DFT results

formula & space group & system & functional & remark & result & expt. \\
\hline
Fe$_4$Zn$_3$ & - & thin (001)-oriented layer, ~10 Å slab cut parallel to the {100} planes of the cubic parent structure & DFT-r2SCAN & doubtful & vacuum work function 4.15 eV & - \\
tetragonal RhNi$_4$ & I4/m & (110) surface, 7.9 Å thick layer & PBEsol+DMFT & - & largest long-lived d-shell local moment in the paramagnetic state 0.610 Bohr magnetons; largest instantaneous d-shell magnetic moment 1.222 Bohr magnetons; quasiparticle mass enhancement factor m*/m$_b$ 2.201 & - \\
rhombohedral Cd$_5$S$_3$Te$_2$ & R3m & chlorine dopant on a sulfur site (Cl$_{S}$) (site 2 of 3), 1/12 substitution & DFT-PBEsol & doubtful & energy of substitution 0.30 eV & - \\
monoclinic Sb$_2$AsS$_2$ & C2/m & chromium dopant on an antimony site (Cr$_{Sb}$) (3-fold site), 1/12 substitution & rVV10 & - & energy of substitution 0.92 eV & - \\
orthorhombic Sr$_2$ZnS$_3$ & Pnma & arsenic dopant on a sulfur site (As$_{S}$) (site 2 of 3), 1/24 substitution & DFT-PBEsol & - & net spin magnetic moment per cell 1 Bohr magnetons; maximum spin magnetic moment on a single atom 0.331 Bohr magnetons & - \\
tetragonal InGe$_3$ & I4/mmm & - & r2SCAN-L & - & formation energy 0.40 eV atom⁻¹ & - \\
In4GaP4As & Imm2 & - & DFT-PBEsol & - & softest optical mode frequency at q = 0 (negative if unstable) 45.75 cm⁻¹ & - \\
Ga2AlPAs2 & C2 & Mg substituting for Ga (next to 3 As and 1 P), 1 in 12 & PET-OMat-S (machine-learned potential) & - & energy of substitution 0.20 eV & - \\
tetragonal Nb$_3$Cr$_5$N$_4$ & P4mm & iron dopant on a chromium site (Fe$_{Cr}$) (site 2 of 5), 1/20 substitution & DFT-r2SCAN & doubtful & unit cell dimension a 3.011 angstrom; lattice parameter c 14.64 angstrom; mean distance between the dopant and the closest atom 2.056 angstrom; lattice volume change on a per-atom basis -0.242 % & - \\
monoclinic LaScO$_3$ & P2$_1$/m & neutral lanthanum on the scandium site (La$_{Sc}$), 30 atoms per supercell, pure elements as reference & DFT-r2SCAN & - & formation energy 1.35 eV & - \\
rhombohedral Ca$_2$MnRh$_3$ & R$\bar{3}$m & neutral rhodium on the manganese site (Rh$_{Mn}$), 36-atom host supercell & DFT-HSE06 & - & density of states within about 0.4 eV of the Fermi energy 0.398 states/eV per atom; spin polarization near the Fermi level 0.28 %; net spin magnetic moment per cell 3.386 Bohr magnetons; maximum spin magnetic moment on a single atom 4.102 Bohr magnetons & - \\
monoclinic La$_2$ScTiO$_6$ & P2$_1$/c & (010) surface, 8.5 Å thick layer & r2SCAN+D3(BJ)-ATM & doubtful: it includes the strain energy of another functional's geometry & γ$_{surf}$ 1.38 J m-2 & - \\
orthorhombic In$_4$Al$_3$Sb$_7$ & Imm2 & lead dopant on an indium site (Pb$_{In}$) (site 2 of 2), 1/8 substitution & DFT-r2SCAN & - & energy of substitution 1.11 eV & - \\
rhombohedral SrAgIn$_2$ & R$\bar{3}$m & (11$\bar{2}$0) surface, 7.0 Å thick layer & DFT-HSE06 & - & calculated band gap 0.00 eV & - \\
monoclinic GeO$_2$ & Cc & (010) surface, 4.5 Å thick layer & DFT-r2SCAN & - & E$_{vac}$ − E$_{CBM}$ 4.45 eV & - \\
Co2B & I4/mcm & - & MGGAC & - & density of states within about 0.4 eV of the Fermi energy 0.579 states/eV per atom; spin polarization near the Fermi level -59.96 %; maximum spin magnetic moment on a single atom 1.480 Bohr magnetons & ordered moment = 0.8 μB (tetragonal CuAl2-type, for Co) \\
Hf2S3Se & P3m1 & As substituting for S (site 1 of 6), 4.17% As & r2SCAN-L & doubtful: the moment doesn't fit the electron count, so bands are partly filled on this k-mesh & net spin magnetic moment per cell 0.556 Bohr magnetons; maximum spin magnetic moment on a single atom 0.119 Bohr magnetons & - \\
tetragonal Ge$_3$Si$_2$ & I$\bar{4}$m2 & neutral missing germanium atom (V$_{Ge}$) (site 4 of 4), 30-site supercell, μ_Ge at the Ge-rich limit & DFT-r2SCAN & - & formation energy 3.99 eV & - \\
tetragonal Sr$_2$IrAuC & P4/mmm & silicon dopant on a carbon site (Si$_{C}$), 1/6 substitution & DFT-PBEsol & - & energy of substitution 1.21 eV & - \\
monoclinic CuGeSiP$_3$ & Cm & (010) surface, 7.5 Å thick layer & DFT (LDA) & - & VBM depth below vacuum 5.30 eV & - \\
BaIn2O4 & P21/m & Tl substituting for In (site 1 of 2), 1 in 8 & DFT-HSE06 & - & calculated max. energy gap near E$_F$ 3.250 eV; calculated energy gap between occupied and unoccupied states 3.250 eV & undoped BaIn2O4 (monoclinic, P21/c): band gap = 2.8 eV (powder, diffuse reflectance) \\
LaLu3Cr4C2Si4 & Amm2 & - & DFT-r2SCAN & - & theoretical density 7.441 g/cm3; average nearest-neighbor distance ⟨d$_{NN}$⟩ 2.244 angstrom; unit cell dimension a 5.568 angstrom; lattice constant b 5.572 angstrom; lattice parameter c 14.50 angstrom; mean nearest-neighbour (NN) separation for lanthanum 2.574 angstrom & - \\
cubic MgZrPtPd & F$\bar{4}$3m & copper dopant on a magnesium site (Cu$_{Mg}$), 1/8 substitution & DFT-r2SCAN & - & unit cell dimension a 6.489 angstrom; average nearest-neighbor distance at the 8-coordinate dopant site 2.820 angstrom; lattice volume change on a per-atom basis -1.020 % & - \\
rhombohedral ZnHfN$_2$ & R$\bar{3}$m & - & HSE03 & - & calculated lowest direct bandgap 3.000 eV & - \\